First-principles data

monoclinic Ca11ThC24 (#6) by r2SCANh => volume per atom 16.0 Å3/atom
monoclinic RbKBa5Nb8O26 (#10) by DFT (r2SCAN) => volume per atom 15.7 Å3/atom
cubic ordered In0.5Al0.5P (#216) by hybrid DFT (HSE06) => calculated energy band gap 1.94 eV [lab value: In0.5Al0.5P (zincblende random alloy, F-43m): smallest direct gap 2.6 eV (film, low-temperature optical absorption)]
monoclinic Al2Ge5O13 (#15) by r2SCAN+rVV10 => calculated energy band gap 3.70 eV
tetragonal Al2CTe (#122) by r2SCAN+rVV10 => ρ_calc 4.33 g/cm3, cohesive energy E_c 4.69 eV/atom
triclinic MoTe2OF5 (#2) by r2SCAN+rVV10 => shear modulus μ 6 GPa, tensile modulus 15 GPa
tetragonal Li4Zn27TeO32 (#81) by DFT (r2SCAN) => volume per atom 11.8 Å3/atom
hexagonal Ba3Th2Ge3 (#193) by r2SCAN+rVV10 => volume per atom 32.0 Å3/atom